Computed values

- orthorhombic HfMoGe2 (Pmmn), at the lattice parameters of HfTiGe2: LAK density of states within about 0.4 eV of the Fermi energy 0.566 states/eV per atom
- AuSO3 (P21/m): MACE-MPA-0+D3(BJ) (machine-learned potential) lowest optical phonon frequency at Γ (imaginary shown as negative) -390.0 cm-1
- rock salt tin antimonide: r²SCAN density of states within about 0.2 eV of the Fermi energy 0.379 states/eV per atom, mean Fermi velocity ⟨vF⟩ 14.66 10⁵ m/s
- orthorhombic W2IrPt (Pmm2): r²SCAN maximum first-shell bond length around iridium 2.825 Å
- monoclinic NiWO4 (nickel tungsten oxide) (P2/c), ↑↓↑↓ spin stacking of (100) planes: PBE largest single-site spin moment (m_max) 1.510 Bohr magnetons, energy with respect to the ferromagnetically initialized state -30.94 meV per Ni atom [experiment: NiWO4 (P2/c): ordered moment = 2.25 μB (single crystal, for Ni, single-crystal neutron diffraction)]
- NaLaZr2O6 (Imm2), +1.8% shear strain between [010] and [001]: PBE strain-induced change in total energy 0.918 meV per atom, stress in shear 1.177 GPa
- trigonal YSc2N3 (P-3m1): LDA (remark: doubtful: it includes the strain energy of another functional's geometry) formation enthalpy -2.3 eV atom⁻¹
- zinc blende gallium(III) antimonide (F-43m), +4.5% (001) biaxial strain: MACE-MPA-0 (machine-learned potential) volume per atom 31 Å^3/atom
- Li2NbBiO6 (R-3), +1.6% biaxial strain in the (0001) plane: HSE06@PBE calculated electronic band gap 2.9 eV
- KNaGeAs2 (Ima2), -0.5% biaxial strain in the (001) plane: WC strain-induced change in total energy 0.219 meV per atom, mean in-plane normal stress in the tension-positive convention -0.259 GPa
- wurtzite CdTe (P63mc): Stillinger-Weber (force field) volume per atom 34 Å^3/atom [experiment: CdTe (F-43m): volume = 34.01 Å³/atom (diffraction)]
- rhombohedral LaAl2GaO6 (R3): PBEsol elastic Debye temperature θD 604.5 K
- trigonal Mo3ReS6Se2 (P3m1): LDA density of states within about 0.4 eV of the Fermi energy 0.239 states/eV per atom
- monoclinic Ir3Co2Al5 (C2/m): PBE formation enthalpy -0.8 eV atom⁻¹
- tetragonal BaSr2Ti3O9 (P4/mmm), +1.6% (001) biaxial strain: PET-OMat-S (machine-learned potential) volume per atom 13 Å^3/atom
- tetragonal Sr2InTaO6 (I4/m): PBEsol effective mass of electrons 0.58 m₀
- rhombohedral RhAl (rhodium aluminide) (R-3m): PET-OMat-S (machine-learned potential) volume per atom 14 Å^3/atom
- rhombohedral LaLuAl2O6 (R32), under uniaxial strain of -1% in the [0001] direction: PBEsol effective mass of electrons 1.60 m₀
- calcium dicarbide-II: LDA (remark: doubtful: it includes the strain energy of another functional's geometry) relative energy vs. the R-3m polymorph -52.35 meV per atom
- KLaRu2O6 (Amm2), +3.6% biaxial strain in the (001) plane: PBEsol (remark: without LO-TO splitting) highest phonon wavenumber at q = 0 (without LO–TO splitting) 662 cm-1
- tetragonal Mn6ZnGeC2 (P4/mmm), under uniaxial strain of +0.5% in the [001] direction: LDA average transverse strain -0.089 %
- orthorhombic Sc2InN3 (Immm), under uniaxial strain of -3% in the [010] direction, other dimensions fixed: PET-OMAD-S+D3(BJ) (machine-learned potential) strain-induced change in total energy 12.99 meV per atom, uniaxial stress σ (positive in tension) -12.97 GPa
- Ca3PSb (Pmm2), -0.75% biaxial strain in the (010) plane: PBEsol volume per atom 33 Å^3/atom
- TiAlAs (Fdd2), +2.4% biaxial strain in the (001) plane: r²SCAN volume per atom 16 Å^3/atom